Calculated properties

With HSE06, we obtain for NF3·3HF (P1, #1) a calculated bandgap energy of 9.09 eV.

Calculations on ScTaMn3Co (P213) with r2SCAN, quasi-harmonic to first order yield an αV/3 at 300 K (r2SCAN) of 10.5 ×10⁻⁶ K⁻¹, a linear thermal expansivity α averaged from 300 K to 1000 K using the r2SCAN meta-GGA of 11.1 ×10⁻⁶ K⁻¹, a r2SCAN Grüneisen parameter γ at 300 K of 1.26 and a r2SCAN thermal pressure coefficient at 300 K of 3.27 MPa/K.

Calculations on C6 Mo2 Sc1 Ti3(10-14) surface (R-3m, #166) with r²SCAN yield a specific surface energy of 2.35 J m-2.

Calculations on Au3 Sb4 Sc3 (I-43d, #220) (temperature: 600, bands: hse06, carriers: holes, doping: 19) with AMSET without the carriers' screening of phonons (r2SCAN's bands fitted to HSE06's, with spin-orbit coupling) yield a S (AMSET, p = 10¹⁹ cm⁻³, T = 600 K) of 562 μV K⁻¹, a peak thermoelectric power factor (PF) for holes calculated with AMSET at 600 K of 76.2 μW/(cm K²), a p-type PF_max (AMSET, best axis, 600 K) of 76.2 μW/(cm K²), a p-type power factor anisotropy at 600 K (AMSET, best-axis peak over worst-axis value at the same doping) of 1.0 and a maximum p-type thermoelectric figure of merit at 600 K (assumed κL) of 2.38.

In experiments on Fe1 Nb1 O4 (P2/c), the volume is 10.82 Å³/atom (diffraction). Calculations on Fe1 Nb1 O4 (Pbcn, #60) with r2SCAN+U yield an average volume per atom of 11.1 Å³/atom.

With r²SCAN, we obtain for Pd3 Se1 Ta4 W1 (P4/nmm, #129) a ΔEf of -0.39 eV atom⁻¹.

With r2SCAN+U, with HSE06's ε∞, we obtain for As1 Fe1 O4 (Cmmm, #65) an ω_max(Γ) with LO–TO splitting of 860 cm^-1.

With r2SCAN+rVV10, we obtain for rooseveltite (BiAsO4) a K0 of 100 GPa.